Simulation summary

| Formula | Symmetry | System | experiment | Method | Remark | Result |
|---|---|---|---|---|---|---|
| Hf₂N₃Ti | P6₃mc | - | - | r2SCAN | - | density 11.31 g/cm3; decomposition energy ΔEd (compound minus competing phases) 48 meV per atom; energy of cohesion 7.17 eV/atom; Fermi-level density of states 0.38 per eV per atom |
| HfCoGe2 | P4/nmm | - | - | r2SCAN+DMFT at 600 K with a fixed double counting, paramagnetic | - | gap in the paramagnetic DMFT spectral function 0.0 eV; ratio of the DMFT effective mass to the band mass 1.36; γ_DMFT per f.u. 6.6 mJ/(mol K²); largest equal-time local moment ⟨m_z²⟩^(1/2) from dynamical mean-field theory (DMFT) 1.39 μB; max. long-lived local moment mz (DMFT, PM phase) 0.23 μB |
| Fe₂Si₂Y | I4/mmm | - | - | r2SCAN | - | K0 129 GPa |
| (001) Mn₂Pd₃ surface | I4/mmm | - | - | r2SCAN | - | work function φ 4.60 eV |
| AsGdO₃ | P2₁/c | - | - | r2SCAN | - | density 7.17 g/cm3; decomposition energy ΔEd (compound minus competing phases) 43 meV per atom; energy of cohesion 5.63 eV/atom |
| ErCo3Ga2 | P6/mmm | - | - | r2SCAN | - | E_form -0.33 eV/atom |
| Co₂ScTi | Fm3̄m | - | - | r2SCAN | - | G 78 GPa; Young's modulus 194 GPa |
| BaO₃Ta | P6₃/mmc | - | - | r2SCAN | - | density 8.36 g/cm3; decomposition energy ΔEd (compound minus competing phases) 124 meV per atom; energy of cohesion 6.76 eV/atom; Fermi-level density of states 0.07 per eV per atom |
| β-SnSe | Cmcm | - | SnSe (Pnma): cohesive energy = 619 kJ/mol (heats of formation) | AFQMC on cohesion (with the RPA's size correction) | - | AFQMC cohesive energy 3.492 eV/atom; proportion of the cohesion energy arising from correlation effects 59 % |
| As₄Ga₂SiZn | I4̄2m | - | - | AFQMC on cohesion (with the RPA's size correction) | - | AFQMC cohesive energy 3.325 eV/atom; proportion of the cohesion energy arising from correlation effects 50 % |
| ScO(OH) | Pmn21 | - | - | r2SCAN+rVV10 | - | G 83 GPa; Young's modulus 206 GPa |
| (213) kesterite Ag₂SnTe₄Zn surface | - | - | - | r2SCAN+rVV10 | may be polar | γ_surf 0.48 J m-2 |
| (101̄1) NiAs-type cobalt monoarsenide surface | - | - | - | r2SCAN+rVV10 | - | work function φ 4.81 eV |
| antiperovskite CTlY₃ | - | - | - | r2SCAN | - | density 6.78 g/cm3; decomposition energy ΔEd (compound minus competing phases) -163 meV per atom; energy of cohesion 5.05 eV/atom; Fermi-level density of states 0.06 per eV per atom |
| RbScO2 | R-3m | - | RbScO2 (P63/mmc): volume = 14.63 Å³/atom (diffraction) | r2SCAN | - | mean atomic volume 14.7 Å3/atom |
| carlfriesite (CaO₈Te₃) | - | - | - | diffusion Monte Carlo on cohesion (with LDA's fixed nodes, against r2SCAN) | - | diffusion Monte Carlo correction to the cohesive energy -0.27 eV/atom |
| (010) orthorhombic magnesium silicon nitride surface | - | - | - | r2SCAN | - | γ_surf 2.16 J m-2 |
| BeO₂Zn | I4̄2d | - | - | the RPA on the rivals' mixture (on r2SCAN's orbitals) | - | RPA energy relative to competing phases 51 meV per atom |
| (101) chalcopyrite As₂BeSi surface | - | - | - | r2SCAN | - | γ_surf 1.07 J m-2 |
| ZrNiZn4 | Cmcm | (041) surface, no spin | - | r2SCAN | - | γ_surf 1.53 J m-2 |
| ordered K₀.₅Na₀.₅Cl | R3̄m | - | - | HSE06 | - | calculated smallest valence-to-conduction band separation at the same k-point 6.54 eV |
| Li₇O₆Ta | P1 | - | - | r2SCAN | - | G 65 GPa; Young's modulus 160 GPa |
| CoGaZn | P4/nmm | - | - | r2SCAN | - | net spin moment 0.00 μB per atom |
| Zr5H8 | I4/m | - | - | r2SCAN | - | density 5.66 g/cm3; decomposition energy ΔEd (compound minus competing phases) 4 meV per atom; energy of cohesion 4.21 eV/atom; Fermi-level density of states 0.24 per eV per atom |
| sulvanite-type copper tantalum telluride | - | - | - | derived from the RPA on the volume (on r2SCAN's orbitals) | - | ρ_RPA 7.02 g/cm3 |
| (110) Li₂Se₄SiSr surface | I4̄2m | - | - | r2SCAN+rVV10 | - | γ_surf 0.56 J m-2 |
| D022 tantalum trialuminide | - | - | - | r2SCAN | - | G 115 GPa; Young's modulus 272 GPa |
| (210) AuMn₃N surface | Pm3̄m | - | - | r2SCAN | - | work function φ 3.86 eV |
| MoVZr | Imma | - | - | r2SCAN | - | G 45 GPa; Young's modulus 123 GPa |
| Hg2CdSe2S | Cmc21 | (100) surface | - | r2SCAN+rVV10 | - | valence band maximum below the vacuum level 5.89 eV |
| H₃O₆P₂Rb | P1̄ | - | - | r2SCAN+rVV10 | - | E_form -1.83 eV/atom |
| double perovskite Ca₂NiO₆W | - | - | - | HSE06 | - | calculated E_gap 4.23 eV |